Computed values

[PBE+U] wurtzite ZnSe (10-10) (space group #186), 6.9 Å thin film: IP = 5.87 eV; vs measured: ZnSe (F-43m): ionisation energy = 6.82 eV (vacuum-cleaved surface)
[DFT (LDA)] monoclinic AlCu (100) (space group #12), 7.6 Å thin film: density of states within about 0.2 eV of the Fermi energy = 0.426 states/eV per atom
[DFT-PBEsol] Pt2Mo-type VNi2 (110), 10.2 Å thin film: average distance from each atom to its closest neighbor = 2.428 Å, distance between the top and bottom atomic planes of the slab = 8.081 Å, shortest interatomic distance d_min = 2.410 Å
[SevenNet-0 (machine-learned potential)] CuPt-ordered InAlP2 (space group R3m), Pb substituting for In, 1 in 7: substitution energy E_sub = 1.18 eV
[DFT-PBE] monoclinic ordered In0.5Ga0.25Al0.25As (space group #6): density = 4.893 g/cm³, average distance from each atom to its closest neighbor = 2.536 Å, cell length a = 6.940 Å, unit cell dimension b = 4.205 Å, unit-cell parameter c = 7.281 Å, β (conventional cell) = 90.01 deg
[HSEsol] 1T-SnSe2 (space group #164), two-dimensional (2D) nanosheet, 3 monolayers: computed electronic band gap = 1.22 eV; vs measured: bulk SnSe2 (P-3m1): band gap = 1.0 eV
[TPSS] YNbO4 (space group P21), neutral Li interstitial, 24-atom cell, from the pure elements (remark: doubtful: it includes the strain energy of another functional's geometry): energy of formation = -0.21 eV
[DFT-PBE] rhombohedral ordered Sr1.5Ca0.5ScRuO6 (space group #146): density = 5.092 g/cm³, average distance from each atom to its closest neighbor = 2.086 Å, cell length a = 5.686 Å, unit-cell parameter c = 27.50 Å, avg. distance from Sr to its 12 NNs = 2.845 Å, avg. distance from Ca to its 12 NNs = 2.836 Å
[PET-OMAD-S+D3(BJ) (machine-learned potential)] trigonal SnGe5C6 (space group #157): volume = 12.3 Å³ per atom
[DFT-PBE] Sn3Ge2SiN8 (space group Pm), V substituting for Sn (site 3 of 3), 1 in 9: substitution energy E_sub = -2.19 eV
[DFT-r2SCAN] tetragonal AgCuIn4 (100) (space group #97), 13.8 Å thin film: computed electronic band gap = 0.00 eV
[DFT-PBE] monoclinic WP2 (100) (space group #12), 11.2 Å thin film: density of states within about 0.2 eV of the Fermi energy = 0.463 states/eV per atom
[DFT-r2SCAN] tetragonal TaVC2 (110) (space group #123), 10.9 Å thin film: density of states within about 0.2 eV of the Fermi energy = 0.518 states/eV per atom
[DFT-r2SCAN] rhombohedral WSiC2 (space group #160): cell length a = 3.100 Å, unit-cell parameter c = 16.75 Å
[SCAN] orthorhombic ordered Ge0.375Si0.625 (space group #35), neutral Si-site vacancy (site 3 of 3), germanium-rich, 32 atoms/cell (remark: doubtful: it includes the strain energy of another functional's geometry): energy of formation = 3.58 eV
[DFT (LDA)] orthorhombic SnO (space group #59), substitutional Ga on the Sn site, doped with 6.25% gallium and biaxially strained by -1.6% in the (100) plane (remark: doubtful): density of states within about 0.4 eV of the Fermi energy = 0.101 states/eV per atom
[HSE06@PBE] SrI2 (space group Pnma), (100) surface, 6.3 Å film: computed electronic band gap = 4.91 eV
[DFT-PBE] FeNiN (space group P4/mmm), neutral Fe-on-Ni antisite, 24-atom cell, from the pure elements: energy of formation = 0.09 eV
[DFT-PBE] trigonal YScInN3 (space group #156): computed largest energy gap near the Fermi level = 1.187 eV, computed energy gap between occupied and unoccupied states = 1.187 eV
[PET-OMat-S (machine-learned potential)] w-BN (10-10), 4.4 Å thin film: γ_surf = -0.39 J m-2
[DFT-PBEsol] hexagonal InS (space group #194), two-dimensional (2D) nanosheet, 2 monolayers: IP = 6.09 eV
[DFT-PBEsol] elpasolite-type Cs2AgInF6 (110), 9.6 Å thin film: γ_surf = 0.30 J m-2
[PBEsol+D3] 2H-CuInO2 (space group P63/mmc), (11-20) surface, 5.0 Å film: IP = 4.66 eV
[DFT (LDA)] β-MnO2 (space group P42/mnm): density of states within about 0.4 eV of the Fermi energy = 0.277 states/eV per atom, largest on-site spin moment = 2.581 μB; vs measured: ordered moment = 2.34 μB (for Mn)